Computed values

crystal; space group; method; result; lab value
melilite-type CoBa₂Ge₂O₇; -; PBEsol+DMFT at 600 K, paramagnetic; "largest single-axis instantaneous local moment from dynamical mean-field theory 2.90 μB; largest PM-state long-lived site magnetic moment along one axis calculated with DMFT 2.90 μB; DMFT band gap in the paramagnetic phase 3.34 eV"; -
RuLi₂O₃; No. 12; r2SCAN+DMFT at 600 K, paramagnetic; "largest single-axis instantaneous local moment from dynamical mean-field theory 1.59 μB; largest PM-state long-lived site magnetic moment along one axis calculated with DMFT 0.62 μB; band gap of the paramagnetic state from DMFT 0.0 eV"; RuLi2O3 (monoclinic dimerized honeycomb (valence bond crystal), P21/m): band gap = 0.11 eV (single crystal, 300 K, infrared reflectance with Tauc-Lorentz fit)
VTi₂O₄; No. 43; r2SCAN+DMFT at 600 K, paramagnetic; "largest single-axis instantaneous local moment from dynamical mean-field theory 2.49 μB; largest PM-state long-lived site magnetic moment along one axis calculated with DMFT 2.19 μB; DMFT band gap in the paramagnetic phase 0.0 eV"; -
perovskite TiGdO₃; -; PBEsol+DMFT at 600 K, paramagnetic; "largest single-axis instantaneous local moment from dynamical mean-field theory 1.32 μB; largest PM-state long-lived site magnetic moment along one axis calculated with DMFT 0.90 μB; DMFT band gap in the paramagnetic phase 0.55 eV"; -